Simulation summary

According to DFT-r2SCAN, the (110) surface of Mo-Ga compound MoGa4 (space group Im-3m, #229) (outermost layer MoGa2, subsurface 2 Ga) has a vacuum work function of 4.1 eV. According to DFT-r2SCAN, the (110) surface of Ba-Zn compound BaZn13 (space group Fm-3c, #226) (outermost layer Zn, subsurface 2 Zn) has a vacuum work function of 4.4 eV. At the DFT-r2SCAN level, the (001) surface of Ni-Pd compound Ni2Pd5 (space group I4/mmm, #139) (outermost layer Pd, subsurface Ni) shows a vacuum work function of 4.9 eV. At the DFT-r2SCAN level, the (010) surface of Nd-Zn-Sn compound Nd2Zn5Sn (space group Cmcm, #63) (outermost layer half a plane of Sn, subsurface Zn) shows a vacuum work function of 4.4 eV. At the DFT-r2SCAN level, the (001) surface of Mn-Co-Ga compound MnCo3Ga4 (space group P4/mmm, #123) (outermost layer Ga, subsurface Co, Ga, Co, Ga and Co) shows a vacuum work function of 4.0 eV. According to DFT-r2SCAN, the (10-11) surface of thulium iron boride (TmFe4B) (space group P6/mmm, #191) (outermost layer half a plane of Tm, subsurface Fe) has a vacuum work function of 3.7 eV. At the DFT-r2SCAN level, the (100) surface of La2NiGa12 (space group P4/nbm) (ending in La2NiGa4 over 2 Ga) shows a vacuum work function of 3.8 eV. At the DFT-r2SCAN level, the (111) surface of Hf6Co16Si7 (space group Fm-3m) (ending in 3 Si over Co) shows a vacuum work function of 4.8 eV. According to DFT-r2SCAN, the (110) surface of zinc platinum oxide (ZnPt3O6) (space group Cmmm, #65) (outermost layer half a plane of ZnPt, subsurface 2 O) has a vacuum work function of 5.1 eV. At the DFT-r2SCAN level, the (10-12) surface of Dy-Cu-Pb compound DyCuPb (space group P63mc, #186) (outermost layer Pb, subsurface Dy2Cu) shows a vacuum work function of 4.0 eV. According to DFT-r2SCAN, the (110) surface of Zr2Sb (space group I4/mmm) (ending in Zr over ZrSb) has a vacuum work function of 3.5 eV. At the DFT-r2SCAN level, the (10-11) surface of Ba-Pt compound BaPt3 (space group R-3m, #166) (outermost layer half a plane of Pt, subsurface Pt and Ba) shows a vacuum work function of 4.1 eV. According to DFT-r2SCAN, the (10-10) surface of Zr-Pt compound Zr5Pt3 (space group P63/mcm, #193) (outermost layer Zr, subsurface Zr and Pt) has a vacuum work function of 3.7 eV. At the DFT-r2SCAN level, the (110) surface of Ta (space group P-421m) (ending in 2 Ta over 2 Ta and 4 Ta) shows a vacuum work function of 4.2 eV. Experimentally, Ta (bcc, Im-3m) has a work function of 4.8 eV ((110) face). According to DFT-r2SCAN, the (100) surface of Fe-Co-Ga compound FeCo3Ga2 (space group P4/mmm, #123) (outermost layer half a plane of FeGa2, subsurface 3 Co) has a vacuum work function of 4.3 eV. At the DFT-r2SCAN level, the (100) surface of B2 IrY (space group Pm-3m, #221) (outermost layer half a plane of Ir, subsurface Y) shows a vacuum work function of 3.8 eV. At the DFT-r2SCAN level, the (110) surface of C15 ZrCo2 (space group Fd-3m) (ending in half a plane of Co over ZrCo) shows a vacuum work function of 4.1 eV. At the DFT-r2SCAN level, the (111) surface of Fe13Ge3 (space group Pm-3m) (ending in Fe (out of 4 Fe) over 3 Fe (out of 4 Fe) and FeGe3) shows a vacuum work function of 3.9 eV. According to DFT-r2SCAN, the (001) surface of copper titanium sulfide (Cu2TiS4) (space group Imma, #74) (outermost layer 2 S, subsurface 2 Cu) has a vacuum work function of 6.1 eV. At the DFT-r2SCAN level, the (110) surface of V-Ga compound V7Ga (space group I4/mmm, #139) (outermost layer V3Ga, subsurface 4 V) shows a vacuum work function of 3.5 eV. At the DFT-r2SCAN level, the (110) surface of copper silicide (Cu2Si) (space group Immm, #71) (outermost layer Cu2Si, subsurface Cu2Si) shows a vacuum work function of 4.7 eV. At the DFT-r2SCAN level, the (100) surface of Cr2LaSi2C (space group P4/mmm, #123) (outermost layer half a plane of CrSi2, subsurface LaCrC) shows a vacuum work function of 4.8 eV. At the DFT-r2SCAN level, the (111) surface of Sr-Ca-Zn-In compound SrCaZnIn (space group F-43m, #216) (outermost layer Zn, subsurface Sr) shows a vacuum work function of 2.9 eV. According to DFT-r2SCAN, the (001) surface of Ti8C2N3 (space group C2/m, #12) (outermost layer 4 Ti, subsurface C2N2) has a vacuum work function of 4.7 eV.